Simulation summary

Task: estimate the r2SCAN result for Zr2CrIn2S6 (#12).
Answer: electric field gradient (EFG) V_zz at indium nuclei -3.39 ×10²¹ V/m², In-site field-gradient asymmetry parameter 0.16, magnitude of the In quadrupole coupling constant 63.3 MHz, maximum indium nuclear quadrupole resonance (NQR) frequency 10.5 MHz, electric field gradient (EFG) V_zz at chromium nuclei 5.14 ×10²¹ V/m² and Cr-site field-gradient asymmetry parameter 0.32

Experiment gives Sr2Sb (I4/mmm) a volume of 36.29 Å³/atom (diffraction).
Task: estimate the r²SCAN+rVV10 result for Sr2Sb (#139).
Answer: cell volume per atom 37.1 Å³ per atom